Simulation summary

BaCu₂GeS₃Se in #1, -1% biaxial strain in the (100) plane | PBEsol (remark: without LO-TO splitting) | highest zone-center phonon: 384 cm⁻¹
B₇P₂Bi₃Sb₂ in #160, at 5 GPa | Hartree-Fock | volume: 16.9 Å³ per atom
BaInGeH in #156 | SevenNet-0 (machine-learned potential) | volume: 25.1 Å³ per atom
Zn3Ga in R-3m | HSE06 | calculated band gap: 0.00 eV
mercury(II) molybdate in #15, +2.4% biaxial strain in the (100) plane | r2SCAN | calculated band gap: 2.67 eV
Heusler NbCo₂Al in #225 | PBEsol | density of states within about 0.2 eV of the Fermi level: 0.353 states/eV per atom | mean Fermi velocity: 3.096 10⁵ m/s | spin polarisation near the Fermi level: 52.12 % | largest spin moment on one atom: 1.014 μB; vs experiment: ordered moment 0.67 μB (for Co)
SiGe in #69, at 3 GPa | PBEsol | volume: 21.7 Å³ per atom
TiW₂ in #227 | PBEsol | phonon-limited resistivity at 300 K: 12.5 μΩ cm
Lu2Pb2O7 in Fd-3m, on the lattice of Lu2Sn2O7 | PBEsol | calculated band gap: 1.26 eV
Ir4P4Te3S in R3 | LDA | volume: 17.4 Å³ per atom
Rh2Cu3 in R-3m, +1.5% biaxial strain in the (0001) plane, other dimensions held | r2SCAN (remark: without LO-TO splitting) | highest zone-center phonon: 241 cm⁻¹
Ca3IrAl3Si2 in P-62m | SCAN | calculated band gap: 0.00 eV
TaAgZn₂ in #99, on the lattice of TaCuZn2 | r2SCAN | resistivity from phonons at 300 K (in the basal plane): 7.321 μΩ cm | resistivity from phonons at 300 K (along c): 11.30 μΩ cm | electron-phonon coupling constant λ: 0.217 | electrons' mean free path at 300 K: 16.04 nm
NaRbS in #131 | PET-OMAD-S (machine-learned potential) | volume: 31.6 Å³ per atom; vs experiment: NaRbS (P4/nmm): volume 27.78 Å³/atom (diffraction)
NaLi₄NBr₂ in #166 | HSE06 | lowest optical phonon at the zone centre (negative if imaginary): 68.12 cm⁻¹
KCuS in #187 | PBEsol | elastic Debye temperature: 342.9 K
BaZn₂AgGa in #107 | HSE06 | calculated band gap: 0.00 eV
Pb₄SnSe₃Te₂ in #160 | r2SCAN | formation energy: -0.55 eV per atom
ZrVRu2 in P4/mmm | AM05 (remark: doubtful: it includes the strain energy of another functional's geometry) | energy of mixing from VRu and ZrRu in the Pm-3m structure: 114.6 meV/atom
3R-molybdenum diselenide, +1.5% uniaxial strain along [11-20] | r²SCAN+D3(BJ) | volume: 20.6 Å³ per atom
zinc diarsenide in #164, on the lattice of HgAs2 | PBEsol | mean distance to the nearest neighbour: 2.724 Å | mean distance from the Zn site to its 6 nearest neighbours: 2.998 Å
VFeRhPt in #47 | PBEsol (remark: doubtful; without LO-TO splitting) | highest zone-center phonon: 230 cm⁻¹
CaHfIr₂Al in #119 | SOGGA11 | volume: 20.6 Å³ per atom
rocksalt scandium monoselenide in #225 | r2SCAN | lattice constant a: 5.460 Å | density: 5.057 g/cm³ | mean distance to the nearest neighbour: 2.730 Å | shortest distance from Sc to its first shell of neighbours: 2.730 Å | longest distance from Sc to its first shell of neighbours: 2.730 Å; vs experiment: a = 5.437 Å (diffraction)